* In3AlP4 [Pmmm, no. 47]: PBEsol crystal density 5.197 g cm⁻³, average nearest-neighbor distance 2.679 Å, cell parameter a 3.680 Å, b-axis lattice constant 3.819 Å, c-axis length 11.26 Å, avg. NN distance at the P site (8 neighbors) 2.762 Å
* In3GaPAs3 [Pmm2, no. 25]: r2SCAN calculated E_g (direct) 0.368 eV
* MnNiAl2 [P4/mmm, no. 123]: PBEsol net magnetic moment μ 0.25 Bohr magnetons per atom; vs lab value: Ni0.5Mn0.5Al (alloy, Pm-3m): saturation moment per atom 0.385 μB (4 K, vibrating sample magnetometry)
* RuFeAl2 [P4/mmm, no. 123], pressure: 4 GPa: PBE cell parameter a 2.934 Å, c-axis length 5.846 Å, crystal density 6.956 g cm⁻³, average nearest-neighbor distance 2.525 Å, shortest bond length from Fe to its first coordination sphere 2.511 Å, longest center-to-vertex distance in the Fe coordination polyhedron 2.511 Å
* LiCuO2 [R-3m, no. 166]: PBE (remark: not the ground state; doubtful: it includes the strain energy of another functional's geometry) E_form -1.03 eV/atom
* HfSnGe2O8 [Cmm2]: MACE-MPA-0+D3(BJ) (machine-learned potential) minimum optical phonon frequency ω_min at the Γ point (imaginary modes negative) 108.0 cm-1
* HfTi2SiO8 [Pm, no. 6], +3% [010] uniaxial strain, lateral dimensions fixed: PBE calculated E_g (direct) 1.772 eV
* La2NiSiS6 [P4/mmm], at 15 GPa: PBEsol mean density of states in a window of roughly ±0.2 eV centred on E_F 0.281 states/eV per atom
* WVN2 [P4/mmm, no. 123]: PBE calculated bandgap energy 0.00 eV
* α-ditantalum carbide [P-3m1, no. 164], ε_biax = -0.5% in the (0001) plane: PET-MAD-S 1.6 (machine-learned potential) volume 13.7 A^3/atom; vs lab value: unstrained Ta2C (P-3m1): volume 13.77 Å³/atom (293 K, diffraction)
* ScTiN2 [P4/mmm, no. 123], 22% unlike-species pairs, P4/mmm ordering: PBE calculated bandgap energy 0.00 eV
* Ba2OTe [R-3m, no. 166], ε_biax = +0.75% in the (11-20) plane: PBE volume 31.3 A^3/atom; vs lab value: unstrained Ba2OTe (P4/nmm): volume 31.49 Å³/atom (200 K, diffraction)
* KLiNb2Se4 [P-3m1]: LDA hole conductivity effective mass (directional harmonic mean) 0.598 m0
* Ti2Nb [P-3m1, no. 164]: PET-OMat-S (machine-learned potential) (remark: without LO-TO splitting) top zone-centre optical mode 224 cm-1
* Al4TeSe2S [P3m1, no. 156], ε_biax = -1.5% in the (0001) plane: PBE+D3(BJ) (remark: without LO-TO splitting) top zone-centre optical mode 469 cm-1
* Ca6Sb3Br2Cl [P31m, no. 157]: PBEsol (remark: doubtful) hole conductivity effective mass (directional harmonic mean) 0.792 m0
* AgCu11Al4 [P-4m2, no. 115]: EAM (force field) (remark: doubtful: it relaxed to a cell whose proportions differ from the given one's by over 8%) volume 13.7 A^3/atom
* AsSbSe3, sheet: MS2 E_form -0.14 eV/atom
* Y2GaBN4 [P3m1, no. 156], pressure: 3 GPa: PBE calculated bandgap energy 0.58 eV
* BaZrO2Cl2 [P4mm, no. 99], pressure: 8 GPa: PET-OMat-S (machine-learned potential) volume 17.1 A^3/atom
* Nb2CS2, two-dimensional crystal, ε_xx = +3%, other strain components zero, x ∥ shortest lattice vector: r2SCAN calculated bandgap energy 0.00 eV
* metallic silver (Ag) [Im-3m, no. 229]: PET-MAD-S 1.6 (machine-learned potential) volume 17.6 A^3/atom; vs lab value: Ag (Fm-3m): volume 17.06 Å³/atom (diffraction)
* Cs2Cr2P2O7 [Imm2, no. 44]: PBE+U volume 20.6 A^3/atom
* orthorhombic MgGeN2 [Pna21]: PBEsol+D3 electron effective mass m* 0.24 m0